DFT results

At the GGA-PBE level, Sr2AsH (P4/mmm, no. 123) shows an atomic volume of 26.7 A^3/atom.

According to GGA-PBEsol, Hf2TiGeO8 (P2, no. 3) (remark: doubtful) has an effective mass of electrons of 1.14 m_0.

According to GGA-PBEsol, Mg3P2 (P-3m1) has a static relative permittivity of 21.3.

According to GGA-PBE, CdGeNBi (P3m1, no. 156) has a density of 7.036 g cm⁻³, a ⟨d_NN⟩ of 2.211 Å, a lattice parameter a of 4.015 Å, a unit-cell edge length c of 6.899 Å and a mean distance between the bismuth site and the 4 closest atoms of 2.831 Å.

According to RPBE, B1 HfC has a density of states N(E) averaged over approximately E_F ± 0.2 eV of 0.137 states/eV per atom.

At the MACE-MPA-0 (machine-learned potential) level, HfNbN2 (P-6m2, no. 187) shows a ΔE_f of -1.32 eV/atom.

At the HSE06@PBE level, WMoS2Se2 (Pm, no. 6) shows a calculated E_g of 1.32 eV. Experimentally, WMoS2Se2 (alloy, P63/mmc) has an optical gap of 1.74 eV (nanostructure, UV-Vis absorbance).

At the rev-vdW-DF2 level, CuGe2Zn3O6 (P4mm, no. 99) shows a ΔE_f of -1.06 eV/atom.